The (110) surface plane of chalcopyrite copper gallium diselenide (I-42d) (slab thickness = 13.8 Å) was studied in PBE, where its theoretical bandgap equals 0.9 eV. In the lab, bulk CuGaSe2 (chalcopyrite, I-42d) shows a band gap of 1.7 eV.
Within PBE0@PBE, skippenite (Bi$_2$Se$_2$Te) (R-3m) is found to have a theoretical bandgap of 1.5 eV. When Bi2Se2Te (alloy, R-3m) is measured, the band gap is 0.25 eV (ARPES at 10-80 K).
Within r2SCAN+SOC, the (010) surface plane of orthorhombic VW$_2$N$_3$ (Amm2) (slab thickness = 5.7 Å) is found to have a theoretical bandgap of 0.0 eV.
Within LDA, a 2D sheet of monoclinic In$_3$GaSe$_4$ (P2$_1$/m) (1L nanosheet) is found to have a theoretical bandgap of 1.5 eV.
A sheet of GeAsSe (Pnna) (1 layer) was studied in LDA, where its theoretical bandgap equals 1.8 eV.
GeSi2N4 (P21/m) was studied in HSE06@PBE, where its theoretical bandgap equals 5.1 eV.
The (001) surface plane of monoclinic PtPdTe$_4$ (P2$_1$/c) (slab thickness = 13.3 Å) was studied in HSE06, where its theoretical bandgap equals 0.0 eV.
monoclinic W$_3$MoSe$_5$STe$_2$ (Pm) was studied in HSE06@PBE, where its theoretical bandgap equals 1.2 eV.